Simulation summary

BLYP gives a (100)-oriented ordered PdGe$_{0.5}$Si$_{0.5}$ surface in No. 4 (t$_{film}$ = 4.9 Å) (remark: doubtful) a work function Φ of 4.05 eV.
TM predicts that Pd3CuZn in Cmcm (remark: doubtful) has a density of states within about 0.2 eV of the Fermi energy of 0.443 states/eV per atom.
GGA-PBEsol predicts that a (110)-oriented ordered Cd$_{0.75}$Hg$_{0.25}$Se surface in No. 31 (t$_{film}$ = 11.3 Å) has a surface energy σ of 0.26 J/m^2.
GGA-PBEsol predicts that a film, in (101) orientation, of V$_{5}$W$_{4}$Ru (~9 Å slab cut parallel to {510} of the cubic parent structure, with Cr occupying the outermost V sites) has a density of states within about 0.2 eV of the Fermi energy of 0.920 states/eV per atom, a spin polarisation in the vicinity of the Fermi level of 11.35 % and a maximum local spin moment of 2.716 μB.
r²SCAN+D3(BJ)-ATM gives a neutral Ag vacancy ($\mathrm{V_{Ag}}$) in Sc$_{4}$Pt$_{2}$PdAg in No. 166 (32-atom cell, μ$_{i}$ = μ$_{i}$(pure element)) a formation energy E$_{f}$ of 0.51 eV.
HSE gives Bi on the Sn site ($\mathrm{Bi_{Sn}}$) in ZnIn$_{2}$SnO$_{6}$ in No. 146 (substituted fraction x = 1/7) (remark: doubtful) a cell spin magnetic moment of 1 μB.
r²SCAN+D3(BJ)-ATM predicts that a (100)-oriented ScAgGa surface in No. 71 (t$_{film}$ = 8.9 Å) has a density of states within about 0.2 eV of the Fermi energy of 0.720 states/eV per atom.
GGA-PBEsol predicts that Fe on the vanadium site ($\mathrm{Fe_{V}}$) in Ta$_{2}$NbVN$_{4}$ in No. 187 (substituted fraction x = 1/4) (remark: doubtful: the moment doesn't fit the electron count, so bands are partly filled on this k-mesh) has a cell spin magnetic moment of 2.875 μB and a maximum local spin moment of 2.670 μB.
GGA-PBEsol gives Hf$_{2}$TiRu$_{2}$NiGa$_{2}$Al in No. 6 an enthalpy of formation of -0.61 eV per atom.
r²SCAN gives Na on the Ca site ($\mathrm{Na_{Ca}}$) in Ca$_{2}$Mg$_{3}$Ir in No. 194 (substituted fraction x = 1/12) a substitutional energy of 0.65 eV.
HSE gives ordered Ga$_{0.75}$Al$_{0.25}$P$_{0.5}$As$_{0.5}$ in No. 38 a computed largest gap near E$_{F}$ of 1.901 eV and a computed highest occupied to lowest unoccupied eigenvalue gap of 1.901 eV.
GGA-PBEsol gives Pd5Ag2Au in Cmmm a bulk elastic modulus of 177 GPa.
HSE gives a neutral Y-on-Ca antisite in CaMg6Y in P4/mmm (32-atom cell) a density of states within about 0.4 eV of the Fermi energy of 0.586 states/eV per atom.
DFT-LDA predicts that a (10-10)-oriented YGa$_{3}$Al$_{2}$ surface in No. 164 (t$_{film}$ = 15.7 Å) has a work function Φ of 4.34 eV.
revTPSS gives Ir on the W site ($\mathrm{Ir_{W}}$) in 2H-WS$_{2}$ (substituted fraction x = 1/8) (remark: doubtful: it includes the strain energy of another functional's geometry) a substitutional energy of 4.03 eV.
r²SCAN gives CuIrS$_{2}$ in No. 12 a computed energy band gap of 0.50 eV.
r²SCAN+rVV10 gives a neutral Ni vacancy (site 1 of 2) in La4Ni3Sb8 in Fmm2 (30-atom cell) a density of states within about 0.4 eV of the Fermi energy of 0.551 states/eV per atom.
PET-OMat-S (machine-learned potential) gives a neutral Al vacancy ($\mathrm{V_{Al}}$) in Y$_{8}$GaAl$_{2}$ in No. 2 (33-atom cell, μ$_{i}$ = μ$_{i}$(pure element)) a formation energy E$_{f}$ of 1.76 eV.
r²SCAN gives Y on the Ba site ($\mathrm{Y_{Ba}}$) in Ba$_{6}$Pt$_{2}$Au in No. 162 (substituted fraction x = 1/18) a lattice parameter a of 7.990 angstrom, a cell parameter along the c axis of 7.605 angstrom, an average distance from the dopant site to its 3 nearest neighbors of 2.819 angstrom and a volume change per atom of -2.119 %.
MACE-MPA-0 (machine-learned potential) predicts that a (010)-oriented Cu$_{2}$GeTe$_{3}$ surface in No. 44 (t$_{film}$ = 12.6 Å) has a surface energy σ of 0.23 J/m^2.
HSE predicts that Mg$_{5}$IrPd$_{4}$ in No. 123 has a computed energy band gap of 0.00 eV.
GGA-PBEsol predicts that a (110)-oriented BaCaCdPAs surface in No. 36 (t$_{film}$ = 12.7 Å) has an E$_{vac}$ − E$_{VBM}$ of 2.99 eV.
BEEF-vdW predicts that orthorhombic Co12CuPd2Rh in Imm2, orthorhombic (remark: doubtful: it includes the strain energy of another functional's geometry) has an enthalpy of mixing ΔH$_{mix}$ from the P-6m2 end members RhCo$_{6}$Pd and CuCo$_{6}$Pd of -1.950 meV atom⁻¹.
r²SCAN+D3(BJ) predicts that a nanosheet of VSnPtSe$_{6}$ in No. 8 (1L) has a cleaving energy of 0.40 J/m^2.
MGGAC predicts that Bi on the Te site ($\mathrm{Bi_{Te}}$) (next to 3 Sc) in Sc$_{2}$GeSb$_{2}$Te$_{7}$ in No. 164 (substituted fraction x = 1/21) (remark: doubtful: the moment doesn't fit the electron count, so bands are partly filled on this k-mesh) has a cell spin magnetic moment of 0.778 μB and a maximum local spin moment of 0.210 μB.
HSE gives a (110)-oriented CoPt surface in No. 141 (t$_{film}$ = 9.2 Å) a computed energy band gap of 0.00 eV. In the lab, bulk CoPt (phase not stated) shows a band gap of 0 eV (metallic, no gap).
r²SCAN predicts that a (100)-oriented LaAg$_{2}$Zn$_{2}$ surface in No. 139 (t$_{film}$ = 6.4 Å) has a nearest-neighbor distance averaged over all atoms of 2.666 angstrom, a geometric slab thickness excluding atomic radii of 4.257 angstrom and a minimum interatomic distance of 2.416 angstrom.
GGA-PBEsol predicts that UCuBi2 in P4/nmm (remark: not the ground state) has a lattice parameter a of 4.501 angstrom, a cell parameter along the c axis of 9.220 angstrom, a density of 12.79 g/cm3, a nearest-neighbor distance averaged over all atoms of 2.949 angstrom and a minimum interatomic distance of 2.762 angstrom.
r²SCAN+rVV10 predicts that Pt$_{5}$Ni$_{4}$Cu in No. 123 has a net magnetic moment μ of 0.55 μB per atom.
HSE gives Fe in P6/mmm (remark: doubtful) an average volume per atom of 13.0 Å³ per atom. When Fe (Im-3m) is measured, the volume is 11.70 Å³/atom (8 K, diffraction).
DFT-LDA gives Cl on the Se site ($\mathrm{Cl_{Se}}$) (site 1 of 5) in ordered W$_{0.75}$Mo$_{0.25}$S$_{0.75}$Se$_{1.25}$ in No. 156 (substituted fraction x = 1/15) (remark: doubtful: it includes the strain energy of another functional's geometry) a substitutional energy of 0.76 eV.
HSE predicts that the (010) surface of Sr2Ni2Sn2N in C2/m (4.2 Å film) (remark: doubtful: it includes the strain energy of another functional's geometry) has a surface energy σ of 0.93 J/m^2.